First-principles data

- monoclinic Au2GeP2 (#12): r²SCAN mean atoms-in-molecules (AIM) basin volume for Au 22.1 Å³, mean atoms-in-molecules (AIM) basin volume for Ge 17.3 Å³, mean atoms-in-molecules (AIM) basin volume for P 17.8 Å³
- trigonal barium bisulfide (Ba(SH)2) (#164): r²SCAN+rVV10 mean atoms-in-molecules (AIM) basin volume for Ba 29.2 Å³, mean atoms-in-molecules (AIM) basin volume for H 8.1 Å³, mean atoms-in-molecules (AIM) basin volume for S 37.5 Å³
- cubic gadolinium metal (Gd) (#225): r²SCAN DOS at the Fermi level 0.96 per eV per atom
- orthorhombic cesium monoantimonide (CsSb) (#19): r²SCAN+rVV10 effective mass of electrons 0.49 m_0
- trigonal OsPbBaO6 (#149): r²SCAN shifted to the HSE06 gap RI (long-wavelength limit) 3.48, ion-clamped dielectric constant 12.1, long-wavelength birefringence 1.655, birefringence Δn at 589 nm 2.392, direct absorption edge (α = 1 μm⁻¹) 1.36 eV, theoretical absorption onset energy minus bandgap 0.18 eV
- double perovskite tricalcium tungstate: HSE06 theoretical minimum vertical gap between the valence and conduction bands 4.91 eV, theoretical band gap in the presence of spin-orbit coupling 4.64 eV, theoretical spin-orbit-corrected direct band-gap energy 4.82 eV [observed: band gap = 3.6 eV (powder, diffuse reflectance)]
- Rb2HgU3S8 (Cm): r²SCAN+rVV10 density of states at the Fermi level with spin-orbit coupling 0.22 per eV per atom
- monoclinic SnCeCs2S4 (#10): r²SCAN+rVV10 average volume per atom 30.2 Å³ per atom